DFT results

Compound & Symmetry & System & Functional & Theoretical minimum direct band gap [eV] & observed \\
\hline
rocksalt lead monotelluride & #225 & (001) surface plane, film thickness 16.4 Å & HSE06@PBE & 1.217 & bulk PbTe (rocksalt, Fm-3m): smallest direct gap = 0.32 eV (300 K, direct) \\
2H-WSSe & - & - & HSE06@PBE & 2.137 & WSSe (alloy, P63/mmc): optical gap = 1.77 eV (1 layer, micro-photoluminescence peak) \\
zinc germanium dinitride & #14 & (010) surface plane, film thickness 12.7 Å & PBEsol & 1.529 & bulk ZnGeN2 (Pna21): band gap = 3.2 eV (powder, diffuse reflectance at room temperature) \\
SbAsP$_2$ & #1 & free-standing 2D crystal, layer count 1 & HSEsol & 1.024 & - \\
tetragonal hafnium(IV) oxide & - & (100) surface plane, film thickness 10.8 Å & HSE06@PBE & 5.647 & bulk HfO2 (monoclinic, P21/c): smallest direct gap = 5.61 eV (powder, 300 K, diffuse reflectance) \\
Na3As-type trirubidium antimonide & - & (0001) surface plane, film thickness 11.1 Å & HSE06@PBE & 0.945 & Rb3Sb (cubic, Li3Bi type, Fm-3m): band gap = 1.0 eV (p-type) \\
Sb2Se3 & Pnma & sheet, 3 layers & HSE03 & 1.201 & bulk Sb2Se3 (orthorhombic, Pnma): smallest direct gap = 1.17 eV (298 K) \\
cadmium metastannate & #12 & (100) surface plane, film thickness 17.4 Å & HSE06@PBE & 2.066 & bulk CdSnO3 (Pnma): optical gap = 3.0 eV (at an unstated temperature) \\
Ga$_2$AlPAs$_2$ & #156 & - & PBE+D3(BJ) & 0.884 & - \\
Al2O3 & R3m & (11-20) surface, 7.5 Å film & HSE06@PBE & 5.094 & bulk Al2O3 (α, R-3c): band gap = 8.7 eV (single crystal) \\
Al$_5$GaN$_6$ & - & (10$\bar{1}$0) slab, t$_{film}$ ≈ 9 Å, surface ∥ parent {11-20}_hex & PBEsol & 2.822 & - \\
cubic dirubidium selenide & - & (110) surface plane, film thickness 11.5 Å & PBE & 1.597 & - \\
In$_2$SeS & #31 & (100) surface plane, film thickness 4.0 Å & HSE06@PBE & 2.044 & - \\
InGaSe$_2$ & #186 & free-standing 2D crystal, 4-layer & HSE06@PBE & 1.227 & - \\
LaTi2TaO8 & I-4m2 & (100) surface, 3.5 Å film & PW91 & 2.830 & - \\
wurtzite CdS & P63mc & (10-10) surface, 3.6 Å film & HSE06@PBE & 2.875 & bulk CdS (P63mc): band gap = 2.4 eV (295 K) \\